Simulation summary

Task: estimate the PBEsol+D3 result for ordered Ga0.5Al0.5P in P3m1 (+1% (0001) biaxial strain).
Answer: atomic volume 21 Å³/atom

Q: What does GFN1-xTB (tight binding) give for ordered Sn0.25Si0.75 in P-4m2 (-0.75% (001) biaxial strain)?
A: The atomic volume is 24 Å³/atom.

Task: estimate the PET-OMAD-S (machine-learned potential) result for O1 Se3 Sr4 in Pm-3m.
Answer: atomic volume 27 Å³/atom

Q: What does DFT-PBEsol give for WHfC2 in P-6m2?
A: The atomic volume is 11 Å³/atom.

Q: What does PET-OMAD-S (machine-learned potential) give for CsCl-type ruthenium monosilicide?
A: The atomic volume is 12 Å³/atom.

Q: What does DFT (LDA) give for As1 Na1 Zn1 in P4/nmm?
A: The atomic volume is 19 Å³/atom.

Q: What does PET-MAD-S 1.6+D3(BJ) (machine-learned potential) give for rock-salt SrO in Fm-3m (+0.5% biaxial strain in the (111) plane)?
A: The atomic volume is 17 Å³/atom.
As measured, unstrained SrO (Fm-3m) has a volume of 14.99 Å³/atom (diffraction).

Task: estimate the DFT-PBEsol result for C2 Si1 Ta1 in P-4m2.
Answer: atomic volume 12 Å³/atom

Q: What does rSCAN give for Be2C in Fm-3m (+1.6% uniaxial strain along [111])?
A: The atomic volume is 7 Å³/atom.
Experiment gives unstrained Be2C (Fm-3m) a volume of 6.77 Å³/atom (diffraction).

Task: estimate the DFT-PBEsol result for VAlN2 in P-4m2.
Answer: atomic volume 11 Å³/atom

Task: estimate the DFT-r2SCAN result for antifluorite magnesium stannide.
Answer: atomic volume 26 Å³/atom
When Mg2Sn (Fm-3m) is measured, the volume is 25.73 Å³/atom (diffraction).

Task: estimate the DFT-PBE result for Al1 B1 Ti3 in Pm-3m.
Answer: atomic volume 16 Å³/atom

Task: estimate the DFT-PBEsol result for ordered TiPtGe0.5Si0.5 in P-4m2.
Answer: atomic volume 17 Å³/atom

Q: What does PET-MAD-S 1.6 (machine-learned potential) give for ordered YSc0.5In0.5N2 in R-3m?
A: The atomic volume is 13 Å³/atom.

Q: What does DFT-PBEsol give for beta-lithium antimonide?
A: The atomic volume is 17 Å³/atom.
Measurements on Li3Sb (Fm-3m) find a volume of 17.64 Å³/atom (diffraction).

Q: What does MACE-MPA-0 (machine-learned potential) give for rock-salt barium telluride ([110] axis strained uniaxially by -0.75%)?
A: The atomic volume is 44 Å³/atom.
Experiment gives unstrained BaTe (Fm-3m) a volume of 42.62 Å³/atom (diffraction).